* CuCrP2S6 (CCPS) [P2_1/c]: HSE calculated electronic band gap 2.3 eV
* Ba4Cs3K3O12Ta2 [C2/m]: HSE calculated electronic band gap 4.0 eV
* NbSb3O8 [P-1]: r²SCAN calculated electronic band gap 2.3 eV
* BaO7Sn2Sr2 [P4_2/mnm]: r²SCAN calculated electronic band gap 2.7 eV
* SrBi2Se4 [Pnma]: HSE06 with spin-orbit coupling calculated electronic band gap 0.9 eV
* CdMg7O8 [P4/mmm]: evGW0 calculated electronic band gap 4.6 eV
* CuGaO2 [Pna21], no spin: HSE06+D3 calculated electronic band gap 1.0 eV [measured: CuGaO2 (Pna21): band gap = 1.47 eV (powder, diffuse reflectance absorption edge)]
* KMnS2 [C2/m]: HSE calculated electronic band gap 2.3 eV
* Rb4NaLi3O4 [Cm]: r2SCAN+rVV10 calculated electronic band gap 2.8 eV
* Br6Ni2Sn [P-31c]: HSE calculated electronic band gap 2.5 eV
* Ba2CaLi2N6Si2Sr [Cc]: r²SCAN calculated electronic band gap 2.1 eV
* InGa15As16 [P3m1]: HSE calculated electronic band gap 1.2 eV
* In30O32TcTl [P4mm]: HSE calculated electronic band gap 1.4 eV
* Ge2I6Sn [Fdd2]: HSE calculated electronic band gap 2.4 eV
* CuPS [P2_13]: r²SCAN calculated electronic band gap 0.0 eV
* MgO (magnesium oxide) [P6_3/mmc]: r²SCAN calculated electronic band gap 5.4 eV [measured: MgO (Fm-3m): band gap = 7.83 eV]
* PdSbY [P6_3mc]: HSE calculated electronic band gap 0.0 eV
* cubic magnesium nitride: r2SCANh calculated electronic band gap 2.9 eV [measured: band gap = 2.8 eV]
* Cs3KS8W2 [C2/c]: HSE06+D3 calculated electronic band gap 2.9 eV
* InI [Pnma]: HSE06+D3 calculated electronic band gap 1.5 eV
* zinc-blende gallium nitride [F-43m]: r2SCANh calculated electronic band gap 2.9 eV [measured: band gap = 3.23 eV (zincblende, direct, modulated photoreflectance)]
* B2Be2N5P [C2]: DD-r2SCANH calculated electronic band gap 5.8 eV
* Li2CaPr2B3ON3Te4 [C2]: HSE (remark: 4f levels left out) calculated electronic band gap 0.0 eV
* C3OSe4Y8 [R-3m]: r²SCAN calculated electronic band gap 0.0 eV